Computed values

| crystal | symmetry | system | functional | result | experiment |
|---|---|---|---|---|---|
| alpha-spodumene (LiAlSi<sub>2</sub>O<sub>6</sub>) | - | - | PBE+D3 | formation energy -2.83 eV per atom | formation enthalpy -730.1 kcal/mol (α spodumene, 298 K) |
| B1 BaS | - | - | PET-MAD, Reuss's bound at 300 K, on a structure that the potential relaxed and DFT didn't | bulk modulus K 43 GPa | bulk modulus 55.1 GPa (high-pressure X-ray diffraction) |
| lanthanum titanium oxide La<sub>2</sub>Ti<sub>2</sub>O<sub>7</sub> | P2<sub>1</sub>, monoclinic | - | optB88-vdW | calculated band gap 2.88 eV | band gap 3.8 eV (monoclinic perovskite) |
| hcp Mg | - | - | PBE+D3 | elastic stiffness constant C<sub>33</sub> 74.9 GPa; elastic stiffness constant C<sub>44</sub> 21.2 GPa; elastic stiffness constant C<sub>66</sub> 19.3 GPa | C33 61.7 GPa (single crystal, 298 K, adiabatic, ultrasonic pulse), C44 16.4 GPa (hcp, single crystal), C66 16.9 GPa (hexagonal, single crystal, 298 K) |
| K2EuGeSe5 | P21/c | - | HSE06 | magnetization M 0.78 Bohr magnetons per atom | - |
| perovskite LaInO<sub>3</sub> | - | - | HSEsol | formation energy -2.68 eV per atom | - |
| orthorhombic LaGaO<sub>3</sub> | Pnma, orthorhombic | - | B3LYP | static dielectric constant 28.2 | static permittivity 25 (perovskite, 298 K) |
| wurtzite-stannite Cu<sub>2</sub>CdSiS<sub>4</sub> | - | on the r2SCAN structure | B3LYP | calculated band gap 2.64 eV | band gap 2.45 eV (wurtz-stannite, 300 K, indirect) |